Crystal, Symmetry, Case, Functional, Remark, Result, lab value
ordered ZnGa1.5In0.5O4, R-3m, -, B1WC, -, calculated band gap 3.52 eV, -
Nb2ZnB6, P6/mmm, -, r²SCAN, -, formation energy from the elements -0.40 eV atom⁻¹, -
BaSr3CaO5, Cm, -, r²SCAN, -, mean clamped-ion dielectric constant 3.626; orientationally averaged refractive index in the long-wavelength limit 1.904, -
Pd3W, I4/mmm, at 10 GPa, EAM (force field), without LO-TO splitting, ω_max(Γ) 219 cm^-1, -
BiCa2I, R-3m, -, GGA-PBEsol, doubtful, static εr 15.3, -
CdScNaF6, P3, -, HSE, -, calculated minimum direct band gap 7.458 eV, -
D019 Co3W, P6_3/mmc, -, LDA, -, "near-Fermi-level density of states (DOS, window half-width ≈ 0.2 eV) 0.985 states/eV per atom; spin polarization near the Fermi level -1.02 %; max. atomic spin moment ms 0.170 Bohr magnetons", -
TaSe2, R-3m, +2% biaxial strain in the (0001) plane, HISS, -, calculated band gap 0.00 eV, "unstrained TaSe2 (P63/mmc): band gap = 0 eV (a metal, no gap)"
CrNiCuS4, I222, -, HSE, -, calculated band gap 0.00 eV, -
Cd2MgSe3, P-3m1, -, PET-OMAD-S (machine-learned potential), without LO-TO splitting, ω_max(Γ) 251 cm^-1, -
SnPb2MgTeS3, Pm, -, LDA (VWN), doubtful: it includes the strain energy of another functional's geometry, ΔE_mix vs. P2/m MgPb2SnTe4 and P2/m MgPb2SnS4 33.69 meV atom⁻¹, -
ScPSe3, P2_1/m, -, PET-OMAD-S+D3(BJ) (machine-learned potential), -, incompressibility 45 GPa, -
Ba3CaP4As4, Cm, -, GGA-PBEsol, -, "near-Fermi-level density of states (DOS, window half-width ≈ 0.4 eV) 0.242 states/eV per atom; ΔE_mix vs. P21/m BaPAs and P21/m CaPAs 25.75 meV atom⁻¹", -
SnZrNbWS8, P-1, -, HSE, -, incompressibility 38 GPa, -
Ti2Pt2GePb, R3m, -, EV93, -, hole effective mass (harmonic mean over directions) 0.691 m0, -
NbZrHf2N4, P-6m2, -, PET-MAD-S 1.6 (machine-learned potential), without LO-TO splitting, ω_max(Γ) 657 cm^-1, -
RhTi2, I4/mmm, -3% axial strain along [001] at fixed cross-section, HSE, without LO-TO splitting, ω_max(Γ) 394 cm^-1, -
Ir3RuHf2Y2, I4mm, -, MACE-MPA-0 (machine-learned potential), -, incompressibility 157 GPa, -
ZnPdLa2As2O2, P-4m2, under biaxial strain of +2.4% in the (110) plane, LDA, -, calculated band gap 0.00 eV, -
Cu2SiO4, I-42d, under biaxial strain of +1.6% in the (001) plane, GGA-PBEsol, doubtful; without LO-TO splitting, ω_max(Γ) 849 cm^-1, -
GaAu2TiLa, I-4m2, -, GGA-PBEsol, -, c33 134.2 GPa; c44 39.89 GPa; unscreened plasma energy averaged over polarisation directions 2.616 eV; in-plane Drude plasma frequency 2.864 eV; ωp ∥ c 2.030 eV; orientation-averaged ρλ product 18.92 10⁻¹⁶ Ω m², -
In3Au, Pmm2, -, HSE, -, "near-Fermi-level density of states (DOS, window half-width ≈ 0.2 eV) 0.382 states/eV per atom; average Fermi velocity 13.71 10⁵ m/s", -
ReWS3Se, P3m1, -, HLE17, -, "near-Fermi-level density of states (DOS, window half-width ≈ 0.2 eV) 0.645 states/eV per atom", -
CoFeNbSi, F-43m, -, r²SCAN, -, length of lattice vector a 5.837 Å; calculated density 7.874 g/cm^3; mean distance to the closest neighbouring atom 2.528 Å, -